Calculated properties

Within DFT-PBEsol, TaNbN2 [P-6m2] is found to have an elastic stiffness c33 of 834.9 GPa, an elastic stiffness c44 of 245.4 GPa, a Poisson's ratio (Hill) of 0.219, a v_L (polycrystal) of 7.574 km s⁻¹, a transverse sound velocity v_t of the polycrystalline aggregate of 4.542 km s⁻¹ and a Debye temperature (elastic) of 679.9 K.

Within MACE-MPA-0+D3(BJ) (machine-learned potential), LaGaSc2O6 [R3] (remark: without LO-TO splitting) is found to have a highest Γ-point phonon frequency of 657 cm^-1.

An isolated sheet of BiSbSe3 (+1% equibiaxial in-plane strain) was studied in DFT-PBEsol, where its electron affinity equals 5.16 eV.

An isolated sheet of Ta3Se2S4 was studied in DFT-PBE, where its work function φ equals 5.70 eV.

Within DFT (LDA), Li2TaNbO6 [R3] (at 6 GPa) is found to have a direction-averaged optical dielectric constant of 5.419, a long-wavelength refractive index n_∞ averaged over polarisation directions of 2.328 and a refractive index difference n_e − n_o of 0.012.

Y3In3AlGaN8 [Cm] was studied in DFT (LDA), where its electron effective mass equals 0.18 m_0.

CuAuO2 [R-3m] (at 4 GPa) was studied in PET-OMat-S (machine-learned potential), where its mean atomic volume equals 11.8 Å³/atom.

Within PET-OMat-S (machine-learned potential), h-MgO [P63/mmc] (remark: without LO-TO splitting) is found to have a highest Γ-point phonon frequency of 521 cm^-1. Measurements on MgO (rocksalt, Fm-3m) find a highest zone-centre phonon of 396 cm⁻¹ (single crystal, 300 K, infrared spectroscopic ellipsometry).